Calculations on Sc2PBr3 (P4/mmm) with DFT (PBE) yield an a of 5.381 Å, a lattice parameter c of 5.322 Å, a density of 3.887 g/cm^3 and an average nearest-neighbour interatomic distance of 2.671 Å.
With DFT (PBEsol), we obtain for tetragonal PbTiO3 (P4mm) an a of 3.861 Å, a density of 7.925 g/cm^3, an average nearest-neighbour interatomic distance of 1.991 Å, a minimum distance from O to its nearest neighbors of 1.763 Å and a longest O–neighbour distance in the first coordination sphere of 1.967 Å. When it is measured, a = 3.89, c = 4.13 Å (tetragonal perovskite, 300 K, diffraction) and the density is 7.999 g/cm³ (tetragonal, single crystal).